Calculated properties

At the HISS+SOC level, rhombohedral InB3N3As (space group R3m) (remark: doubtful) shows a computed direct band gap of 0.563 eV.
At the rVV10 level, orthorhombic Ca2PF (space group Pmmn) (under biaxial strain of +1% in the (001) plane) shows a computed direct band gap of 1.216 eV.
In experiments on BaCd2P2 (P-3m1), the band gap is 1.46 eV (powder, photoluminescence). At the HSE06 level, trigonal BaCd2P2 (space group P-3m1) shows a computed direct band gap of 1.383 eV.
According to r²SCAN, tetragonal Ba2Zn2AsSbF2 (space group P4mm) (-0.5% strain applied along the [100] axis) (remark: doubtful: the gap is so narrow that the bands may be crossed or inverted) has a computed direct band gap of 0.126 eV.